DFT results

1. Y3CoAl3Si2 (space group P-62m), +3% shear strain between [0001] and [1-100]: DFT (r2SCAN) ⟨dNN⟩ 2.672 Å, smallest first-neighbour distance of cobalt 2.567 Å, longest Co bond length in the first coordination shell 2.775 Å
2. C8H5ClN4 (space group P-1), at 3 GPa: r2SCAN+D3(BJ) min. optical phonon freq. at Γ (imag. as negative) 39.60 1/cm
3. GeTeF6 (space group R-3), at 5 GPa: DFT (LDA) effective mass of electrons 0.86 m₀
4. HfV3O6 (space group R-3), on the lattice of HfNb3O6: DFT-PBEsol DOS within ~0.4 eV of EF 0.717 states/eV per atom, spin polarisation near the Fermi level 80.86 %, maximum local spin moment 1.438 Bohr magnetons
5. CoFe (space group C2/m), -1.5% biaxial strain in the (001) plane: DFT-PBEsol longest Co bond length in the first coordination shell 2.430 Å, lattice strain Δd/d0 of the (001) planes 1.290 %
6. NbWGe2Si2 (space group C2/m): DFT-PBEsol enthalpy of formation -0.36 eV/atom
7. tetragonal CaSi2: HISS calculated VBM–CBM gap 0.00 eV; vs observed: band gap 0 eV (a metal, no gap)
8. MnP-type WP (space group Pnma): SCAN+rVV10 DOS within ~0.2 eV of EF 0.354 states/eV per atom